cubic calcium zirconate (Pm-3m) | HISS | theoretical bandgap: 5.8 eV
Ag₂CaSr (P4/mmm) | DFT-r2SCAN | theoretical bandgap: 0.0 eV
AlSi₃Sr₂ (P-6m2), on the lattice of Sr2Ga3Al | DFT-HSE06 | theoretical bandgap: 0.0 eV
CuBrCl (P2/m) | HSE06+D3(BJ) (remark: doubtful) | theoretical bandgap: 1.4 eV
Zn3CdO2S2 (C2), +3% biaxial strain in the (001) plane, other dimensions held | DFT-HSE06 | theoretical bandgap: 1.9 eV
AuCuIn₄Sc₆ (I4/mmm), -3% biaxial strain in the (001) plane | DFT-r2SCAN | theoretical bandgap: 0.0 eV
AgK₅O₂Po (P4/mmm) | DD-RSH-CAM | theoretical bandgap: 3.4 eV
HNaO (Cmc2₁) | GW (G0W0 from HSE06) | theoretical bandgap: 7.3 eV
Mg₅PbSe₆ (C2/m) | DFT-HSE06 | theoretical bandgap: 2.3 eV
wurtzite ZnTe (P63mc) | evGW0@r²SCAN | theoretical bandgap: 2.7 eV [expt.: ZnTe (P63mc): band gap 2.3 eV (nanostructure, micro-photoluminescence of single nanowires at room temperature)]
Cu2SnTe3 (Imm2) | HSE12s (remark: doubtful) | theoretical bandgap: 0.3 eV
ScGaAl2N4 (Pm), -1% biaxial strain in the (100) plane | DFT (LDA) | theoretical bandgap: 3.1 eV
Al₂Ga₂InP₅ (I-4m2), on the lattice of InGa2Al2As5 | DFT-HSE06 | theoretical bandgap: 1.8 eV
famatinite-type AsCu₃Se₄ | PBEsol+D3(BJ) | theoretical bandgap: 0.0 eV [expt.: band gap 0.88 eV (298 K)]
PdPtRh₈ (P4/m) | DFT (LDA) | theoretical bandgap: 0.0 eV
In3GaP3As (Pmm2), on the lattice of In3GaP3Sb | DFT-r2SCAN | theoretical bandgap: 0.5 eV